{"compound": "LiYPtPb", "space_group": "F-43m", "method": "DFT-r2SCAN", "volume per atom [Å³/atom]": 20}
{"compound": "CdPbGeO4", "space_group": "Pmc21", "method": "DFT-PBEsol", "volume per atom [Å³/atom]": 14}
{"compound": "Na2PbI4", "space_group": "Cmmm", "system": "-2.4% biaxial strain in the (001) plane", "method": "DFT-r2SCAN", "volume per atom [Å³/atom]": 38}
{"compound": "α-PbO2-type GeO2", "system": "+0.75% biaxial strain in the (001) plane", "method": "DFT-PBEsol", "volume per atom [Å³/atom]": 9, "measured": "unstrained GeO2 (P42/mnm): volume 9.22 Å³/atom (diffraction)"}
{"compound": "Sc2ZrS4", "space_group": "Cmmm", "method": "DFT-r2SCAN", "volume per atom [Å³/atom]": 20}
{"compound": "Sc2N", "space_group": "P63mc", "system": "+3.6% biaxial strain in the (11-20) plane", "method": "PET-MAD-S 1.6 (machine-learned potential)", "volume per atom [Å³/atom]": 17}
{"compound": "ZrSeTe", "space_group": "C2/m", "system": "+0.8% uniaxial strain along [100]", "method": "rVV10", "volume per atom [Å³/atom]": 29}
{"compound": "InGeSbSe4", "space_group": "R3m", "method": "rVV10", "volume per atom [Å³/atom]": 26}
{"compound": "WPt2Ni", "space_group": "I4/mmm", "method": "rev-vdW-DF2", "volume per atom [Å³/atom]": 14}
{"compound": "B19 MoIr", "space_group": "Pmma", "system": "-1% biaxial strain in the (001) plane", "method": "HSEsol+SOC", "volume per atom [Å³/atom]": 14, "measured": "unstrained MoIr (Pmma): volume 14.64 Å³/atom (diffraction)"}
{"compound": "β-FeB", "space_group": "Pnma", "method": "DFT-PBEsol", "volume per atom [Å³/atom]": 8, "measured": "volume 8.23 Å³/atom (300 K, diffraction)"}
{"compound": "Cd4STeSe2", "space_group": "Pc", "method": "DFT-r2SCAN", "volume per atom [Å³/atom]": 29}
{"compound": "CsNa2BiBr6", "space_group": "R3", "system": "-2.4% biaxial strain in the (0001) plane", "method": "DFT-r2SCAN", "volume per atom [Å³/atom]": 35}
{"compound": "CaCdAsH", "space_group": "P63mc", "system": "+0.5% uniaxial strain along [11-20]", "method": "GAM", "volume per atom [Å³/atom]": 22}
{"compound": "Rb2SBr4I2", "space_group": "C2/m", "method": "BEEF-vdW", "volume per atom [Å³/atom]": 38}
{"compound": "ordered Mg0.25Cd0.75S", "space_group": "P3m1", "system": "-1.5% uniaxial strain along [0001]", "method": "DFT-HSE06", "volume per atom [Å³/atom]": 25}
{"compound": "AlNbO4", "space_group": "Pnc2", "system": "+2.4% uniaxial strain along [100]", "method": "SevenNet-0 (machine-learned potential)", "volume per atom [Å³/atom]": 11}
{"compound": "K2TlGaSe6", "space_group": "Cm", "method": "B1WC", "volume per atom [Å³/atom]": 28}
{"compound": "Mg3In2O6", "space_group": "R3m", "method": "PBEsol+D3(BJ)", "volume per atom [Å³/atom]": 13}
{"compound": "Cs3ZnF6", "space_group": "P-1", "method": "DFT-HSE06", "volume per atom [Å³/atom]": 21}
{"compound": "CdZnO2", "space_group": "P3m1", "method": "PET-OMAD-S (machine-learned potential)", "volume per atom [Å³/atom]": 14}
{"compound": "Mg2Y2CuAu3", "space_group": "I4mm", "method": "PET-MAD-S 1.6 (machine-learned potential)", "volume per atom [Å³/atom]": 20}
{"compound": "Ni2In3", "space_group": "P-3m1", "system": "+1% biaxial strain in the (11-20) plane", "method": "r²SCAN+rVV10", "volume per atom [Å³/atom]": 18, "measured": "unstrained Ni2In3 (P-3m1): volume 17.65 Å³/atom (diffraction)"}
{"compound": "Ba3Ag2Cd2As4", "space_group": "P-3m1", "method": "DFT-HSE06", "volume per atom [Å³/atom]": 28}
{"compound": "LaIr", "space_group": "P63/mmc", "method": "PET-OMat-S (machine-learned potential)", "volume per atom [Å³/atom]": 25}
{"compound": "Ag2HgGeS3Te", "space_group": "Cm", "method": "DFT (LDA)", "volume per atom [Å³/atom]": 23}
{"compound": "BaSrPdGa", "space_group": "R3m", "method": "vdW-DF2", "volume per atom [Å³/atom]": 39}
{"compound": "W2AuPd3", "space_group": "Pmm2", "system": "+1.6% uniaxial strain along [001]", "method": "CHGNet 0.3.0 (machine-learned potential)", "volume per atom [Å³/atom]": 16}
{"compound": "IrRu3", "space_group": "Pmmm", "method": "OFR2", "volume per atom [Å³/atom]": 14}
{"compound": "WPt3Zn2", "space_group": "P4/mmm", "method": "DFT-HSE06", "volume per atom [Å³/atom]": 15}
{"compound": "CuAl", "space_group": "P42/mmc", "method": "EAM (force field)", "volume per atom [Å³/atom]": 15, "measured": "CuAl (C2/m): volume 14.03 Å³/atom (diffraction)"}
{"compound": "B2PAs", "space_group": "P-4m2", "system": "at 12 GPa", "method": "PET-OMat-S (machine-learned potential)", "volume per atom [Å³/atom]": 12}